Simulation summary

HSE gives monoclinic CaB₆O₁₀ (calcium hexaborate) (space group P2₁/c) a computed band gap of 7.69 eV. G0W0 with spin-orbit coupling gives monoclinic Ag₂Al₂Te₃Se (space group C2) a computed band gap of 2.17 eV. r²SCAN gives orthorhombic Hf₂₄C₈P₈H (space group Pmm2) (spin polarization neglected) a computed band gap of 0.00 eV. r2SCANh predicts that tetragonal Ag₈Cd₄TiSi₃S₁₆ (space group I-4m2) has a computed band gap of 1.96 eV. an optimally tuned hybrid with spin-orbit coupling gives orthorhombic Ag₂GeTeS₂ (space group Imm2) a computed band gap of 1.09 eV. r²SCAN gives Zr2FeGe2 (space group C2/m) a computed band gap of 0.00 eV. r²SCAN predicts that KGdPdO3 (space group C2/m) has a computed band gap of 0.96 eV. r²SCAN predicts that orthorhombic RuTaO₄ (space group Cmmm) has a computed band gap of 0.00 eV. TASK gives In2Ga4O9 (space group P-3c1) a computed band gap of 3.70 eV. G0W0 with spin-orbit coupling predicts that RbAu3Se2 (space group P-3m1) has a computed band gap of 2.05 eV. HSE gives wurtzite-stannite copper cadmium germanium sulfide a computed band gap of 1.72 eV. Measurements on Cu2CdGeS4 (Pmn21) find a band gap of 2.05 eV (orthorhombic wurtzite-like, quoted from earlier experiment). TASK predicts that tetragonal Mg₃Hg₂Se₅ (space group I-4m2) has a computed band gap of 1.52 eV.